compound & space group & case & method & remark & highest-frequency Γ mode without LO–TO splitting [cm^-1] & experiment \\
\hline
CsCl-type PdLi & Pm3̄m & - & HSE06 & without LO-TO splitting & 361 & - \\
rock-salt ScS & Fm3̄m & -2.25% strain along [001], no Poisson relaxation & SOGGA & without LO-TO splitting & 383 & - \\
TlGa4AlSb6 & P3m1 & - & LDA & without LO-TO splitting & 325 & - \\
Rb₂TaSBr₅ & I4mm & - & PET-OMat-S+D3(BJ) (machine-learned potential) & without LO-TO splitting & 466 & - \\
CaNiSi₂ & R3m & - & PBEsol & without LO-TO splitting & 380 & - \\
hcp Fe & P6₃/mmc & - & WC & without LO-TO splitting & 336 & - \\
Hf₂Nb₂C₃N & Pmmm & - & r²SCAN & without LO-TO splitting & 706 & - \\
CuAl & Pm-3m & - & PBEsol & without LO-TO splitting & 252 & - \\
SiGe & C2/m & pressure: 2 GPa & r²SCAN & without LO-TO splitting & 503 & Si0.5Ge0.5 (diamond-type random alloy, Fd-3m): highest zone-centre phonon 490 cm⁻¹ (film, 300 K, Raman scattering) \\
ScBiO2I2 & P4mm & - & rVV10 & without LO-TO splitting & 456 & - \\
NbCdI4 & C2/m & - & rVV10 & without LO-TO splitting & 197 & - \\
SiC & Cmmm & at 6 GPa & LDA & doubtful: the k-mesh, or the interpolation on it, may be too coarse; without LO-TO splitting & 1473 & SiC (3-layer polytype, F-43m) at ambient pressure: highest zone-centre phonon 795 cm⁻¹ (Raman) \\
ZrTi2S3Se3 & P3m1 & - & r2SCAN+D3(BJ) & without LO-TO splitting & 354 & - \\
Ba₂SrCa & P4mm & - & PBEsol & without LO-TO splitting & 127 & - \\
CaZnBr₂ & R3̄m & - & HSE06 & without LO-TO splitting & 235 & - \\
Hf6CdAg5 & Cmm2 & - & PET-OMat-S (machine-learned potential) & without LO-TO splitting & 163 & - \\